Volume, by material and method

Bi2CdO6 (P321)
- calculated, r2SCAN: 13.9 Å³/atom
- expt.: 13.93 Å³/atom (diffraction)

VP2O7 (P21)
- calculated, r2SCAN: 12.57 Å³/atom
- calculated, PBE+U: 13.12 Å³/atom
- calculated, SevenNet-0 (machine-learned potential): 13.27 Å³/atom
- calculated, PBE: 13.12 Å³/atom
- calculated, MACE-MPA-0+D3(BJ) (machine-learned potential): 12.93 Å³/atom
- calculated, r2SCAN+U: 12.58 Å³/atom
- calculated, r2SCAN+rVV10: 12.32 Å³/atom
- expt.: 12.38 Å³/atom (diffraction)

A15 Zr3Au
- calculated, PET-OMATPES (a learned potential that was trained on r2SCAN), at its own relaxed structure and not DFT's: 20.9 Å³/atom
- calculated, SCAN: 20.56 Å³/atom
- calculated, PBE0: 20.83 Å³/atom
- calculated, r2SCAN+rVV10: 20.66 Å³/atom
- calculated, r2SCAN: 20.89 Å³/atom
- calculated, r2SCAN+SOC: 20.81 Å³/atom
- calculated, PBE: 21.05 Å³/atom
- calculated, HSE06: 20.84 Å³/atom
- expt.: 20.64 Å³/atom (diffraction)

Y9C4OI8 (Pmmn)
- calculated, r2SCAN+rVV10: 27.4 Å³/atom
- expt.: 27.47 Å³/atom (diffraction)

Cs2GeS4 (C2/m)
- calculated, r2SCAN+rVV10: 31.73 Å³/atom
- expt.: 32.09 Å³/atom (293 K, diffraction)

Al2(B3O7)(OH) (Pnma)
- calculated, r2SCAN: 12.5 Å³/atom
- expt.: 12.45 Å³/atom (293 K, diffraction)

NaNdGa4Se8 (Fddd)
- calculated, r2SCAN+rVV10: 25.1 Å³/atom
- expt.: 25.09 Å³/atom (293 K, diffraction)

CrH16C8O2Br2 (P-1)
- calculated, r2SCAN+rVV10: 9.12 Å³/atom
- expt.: 9.59 Å³/atom (203 K, diffraction)